DFT results

formula	space group	case	functional	remark	result	experimental value
LaScTa2O8	Cm	-	SevenNet-l3i5 (machine-learned potential)	-	incompressibility 84 GPa	-
SiGe	Pmma	4 + 4 superlattice	Tersoff (force field)	-	average volume per atom 21.3 Å^3/atom	-
scandium aluminum gallium nitride (Sc2AlGaN4)	P4/mmm	1/1 SL	mBJ	-	calculated E_gap 1.50 eV	-
PtSe2 (platinum diselenide)	-	2D sheet	PBE+D3(BJ)	-	formation energy -0.22 eV atom⁻¹	-
Hf2ZrCBN	Pm	1 + 1 superlattice	r²SCAN	-	DOS within ~0.4 eV of EF 0.158 states/eV per atom	-
ZrSeTe	-	2D sheet, 2L, parallel orientation, Se eclipsing Se	PBE+D3(BJ)	doubtful	work function Φ 4.89 eV	-
HfSeS	P3m1	3/3 SL	HSE06@PBE	-	calculated E_gap 0.98 eV	-
ordered Cd0.5Zn0.5S	P3m1	-	GGA-PBE	doubtful: it includes the strain energy of another functional's geometry	formation energy -0.67 eV atom⁻¹	-
cadmium magnesium zinc sulfide (CdMgZn2S4)	P-42m	-	PBE0	-	calculated E_gap 3.78 eV	-
PtO2 (platinum dioxide)	-	2D sheet, bilayer, 180° twist, O on top of O	GGA-PBE	-	EA 5.37 eV	-
Cd3ZnS2TeSe	Pm	2/2 SL	GGA-PBE	-	formation energy -0.58 eV atom⁻¹	-
ScSbSeTe2	-	2D sheet, bilayer, 180° twist, Te on top of Se	PBE+D3(BJ)	-	lattice parameter along the a axis 4.054 angstrom; mean NN distance 2.874 angstrom; height difference Δz between the highest and lowest atoms 16.85 angstrom; spacing d between monolayer centers in the bilayer 9.945 angstrom	-
MoSeTe	-	2D sheet, bilayer, 0° twist, Te atop Mo	DFT-LDA	-	calculated E_gap 0.70 eV	-
InTe (indium monotelluride)	-	2D sheet, bilayer, 180° twist, Te on top of Te	DFT-LDA	-	VBM depth below vacuum 5.34 eV	-
NiB (nickel monoboride)	Pnma	-	revPBE	-	DOS within ~0.4 eV of EF 0.413 states/eV per atom	-
PtSSe	-	2D sheet, bilayer, 180° twist, Se on top of Pt	DFT-LDA	-	calculated E_gap 0.56 eV	-
Bi2Te2S	-	sheet, two layers, parallel, Te over S	r2SCAN+rVV10	-	EA 4.56 eV	-
YAlO3 (yttrium orthoaluminate)	R-3c	-	GGA-PBEsol	-	harmonic average of the effective mass of holes over crystal directions 0.928 m_0	-
ordered PdSi0.25Ge0.75	Pm	-	GGA-PBEsol	-	DOS within ~0.4 eV of EF 0.271 states/eV per atom	-
Si6GeCSn4	Pc	2/2 SL	GGA-PBEsol	-	calculated density 4.614 g/cm³; mean NN distance 2.260 angstrom; lattice parameter along the a axis 5.748 angstrom; cell length b 7.310 angstrom; unit-cell parameter c 13.60 angstrom; lattice parameter β (conventional cell) 113.5 degrees	-
ordered PbS0.25Se0.75	Pmm2	-	HSE	-	calculated E_gap 0.65 eV	-
silver indium gallium selenide (Ag2InGaSe4)	I-4	1/1 SL	SevenNet-0 (machine-learned potential)	-	formation energy -0.45 eV atom⁻¹	-
lithium copper mercury antimonide (Li2CuHgSb2)	P3m1	3/3 SL	PBEsol+D3(BJ)	-	DOS within ~0.4 eV of EF 0.296 states/eV per atom	-
ZrSnS3Te	P1	1/1 SL	GLLB-SC	-	calculated E_gap 1.75 eV	-
Co-Ni-Cu-Pd compound Co2Ni2CuPd	P3m1	1/1 SL	PET-OMat-S (machine-learned potential)	-	formation energy 0.08 eV atom⁻¹	-
Mg3P2 (magnesium phosphide)	P-3m1	-	GGA-PBEsol	-	static relative permittivity 21.0	-
ZnHgHf2O6	R-3	2 + 2 superlattice	GGA-PBE	-	formation energy -2.43 eV atom⁻¹	-
VSnSe2S2	P-3m1	4/4 SL	PBE+D3(BJ)	-	calculated density 5.186 g/cm³; mean NN distance 2.534 angstrom; lattice parameter along the a axis 3.564 angstrom; unit-cell parameter c 22.81 angstrom; average distance from S to its 3 nearest neighbors 2.492 angstrom; average distance from Se to its 3 nearest neighbors 2.594 angstrom	-
Ti	Fm-3m	-	LAK	-	average volume per atom 18.2 Å^3/atom	Ti (P63/mmc): volume = 17.66 Å³/atom (diffraction)
AuCu2	P-3m1	-	PET-OMat-S (machine-learned potential)	-	average volume per atom 14.2 Å^3/atom	-
lead mercury telluride (PbHgTe2)	-	2D sheet, parallel-stacked bilayer with Te in the hollow position	rev-vdW-DF2	-	calculated E_gap 0.28 eV	-
zinc-blende aluminum antimonide	-	-	GGA-PBEsol	-	formation energy -0.11 eV atom⁻¹	formation enthalpy = -50.2 kJ/mol